At the revTPSS level, pyrite-type MnTe2 in Pa-3 shows a spin magnetic moment of Mn of 3.19 μB. Experimentally, it has an ordered moment of 5 μB (cubic, for Mn, 4.2 K). At the LDA level, pyrite-type MnS2 shows a spin magnetic moment of Mn of 0.98 μB. In the lab, it shows an ordered moment of 5 μB (pyrite, for Mn). At the B3LYP level, YMnO3 in P63cm shows a spin magnetic moment of Mn of 3.22 μB. In the lab, it shows an ordered moment of 3.3 μB (hexagonal, for Mn, 10 K, neutron powder diffraction). At the r2SCAN+rVV10 level, MnGa4 in Im-3m shows a spin magnetic moment of Mn of 1.85 μB. Measurements on it find an ordered moment of 0.8 μB (cubic PtHg4 type, for Mn, 1.5 K, neutron powder diffraction). According to r2SCAN+D3, HoMnO3 in P63cm (remark: 4f moments left out) has a spin magnetic moment of Mn of 3.16 μB. In experiments on it, the ordered moment is 3.5 μB (hexagonal YMnO3 type, for Mn, neutron diffraction). At the OFR2 level, spinel MnCr2S4 shows a spin magnetic moment of Mn of 3.90 μB and a spin magnetic moment of Cr of 2.53 μB. Experimentally, it has an ordered moment of 4.7 μB (for Mn, at 4.2 K, by neutron diffraction) and an ordered moment of 3 μB (for Cr, at 4.2 K, by neutron diffraction). At the revPBE level, CsMnBr3 in P63/mmc shows a spin magnetic moment of Mn of 4.43 μB. In the lab, it shows an ordered moment of 3.3 μB (for Mn, extrapolated to 0 K, by neutron scattering). At the AM05 level, TbMnO3 in Pnma (remark: 4f moments left out) shows a spin magnetic moment of Mn of 2.96 μB. As measured, it has an ordered moment of 3.95 μB (for Mn, the largest moment in an elliptical cycloid, at 12 K, by neutron diffraction, on a powder). At the GGA-PBEsol level, wolframite-type MnMoO4 in P2/c shows a spin magnetic moment of Mn of 3.57 μB. At the HSEsol level, Na2MnGe2Se6 in I4/mcm shows a spin magnetic moment of Mn of 4.38 μB. According to RPBE, Heusler Ru2MnGa in Fm-3m has a spin magnetic moment of Mn of 2.68 μB. At the GGA-PBE level, huebnerite MnWO4 shows a spin magnetic moment of Mn of 3.96 μB. As measured, MnWO4 (P2/c) has an ordered moment of 4.5 μB (wolframite, monoclinic P2/c, for Mn, 9 K, neutron diffraction). According to LAK, MnPt in P4/mmm has a spin magnetic moment of Mn of 4.15 μB. Experiment gives it an ordered moment of 4.3 μB (for Mn, atomically ordered). According to GGA-PBE, rock-salt MnO has a spin magnetic moment of Mn of 4.05 μB. Experimentally, MnO (Fm-3m) has an ordered moment of 4.58 μB (for Mn). At the BEEF-vdW level, full-Heusler Pd2MnSn shows a spin magnetic moment of Mn of 4.09 μB. In the lab, it shows an ordered moment of 4.23 μB (for Mn, magnetic and neutron diffraction study). At the r2SCAN+D3 level, Mn7SiO12 in I41/acd (remark: D3 may have made this false) shows a spin magnetic moment of Mn of 4.10 μB.